Computed values

Pb2STe in C2/m by PET-MAD-S 1.6 (machine-learned potential) => cell volume per atom 30.7 Å³/atom
strontium phosphide (Sr3P2) in P-3m1, no. 164 by r2SCAN (remark: doubtful: it relaxed to a cell whose proportions differ from the given one's by over 8%) => cell volume per atom 31.6 Å³/atom
BaCaZnBi2 intermetallic in Cmc2_1, no. 36 by HSE06 => cell volume per atom 33.5 Å³/atom
Sb2Te2SeS in P-1, no. 2 by r2SCAN (remark: doubtful: this method may have relaxed the cell to another structure than the given one) => cell volume per atom 32.2 Å³/atom
titanium indium oxide (Ti6In2O) in P-3m1, no. 164 by MACE-MPA-0 (machine-learned potential) => cell volume per atom 16.4 Å³/atom
BaMgAg intermetallic in P4/nmm, no. 129 by PBEsol => cell volume per atom 30.2 Å³/atom
Ag2HgSiSe4 in I-42m, no. 121 by PET-MAD-S 1.6 (machine-learned potential) => cell volume per atom 25.9 Å³/atom
Rb2CuAgHfTe4 in C222, no. 21 by PBEsol => cell volume per atom 32.0 Å³/atom
Sn2Ge5Se5Te2 in Imm2, no. 44 by r2SCAN => cell volume per atom 26.2 Å³/atom
manganese iron boride (MnFeB8) in P2/m, no. 10 by HSE06 => cell volume per atom 7.1 Å³/atom
platinum ditelluride (PtTe2) in C2/m, no. 12 by r²SCAN+D3(BJ) => cell volume per atom 26.9 Å³/atom [lab value: PtTe2 (P-3m1): volume = 24.43 Å³/atom (diffraction)]
MoOI4 in P1, no. 1 by r²SCAN+rVV10 => cell volume per atom 30.6 Å³/atom
NaLi3Ca4Tl4Sn4 in P-43m, no. 215 by r²SCAN+D3(BJ)-ATM => cell volume per atom 25.4 Å³/atom
MoCu5 in R32 by PBEsol => cell volume per atom 12.2 Å³/atom
AgCo3IrAl3 intermetallic in P4mm, no. 99 by PBEsol => cell volume per atom 13.2 Å³/atom
Pt in Fm-3m by MACE-MPA-0 (machine-learned potential) => cell volume per atom 15.7 Å³/atom [lab value: volume = 15.08 Å³/atom (diffraction)]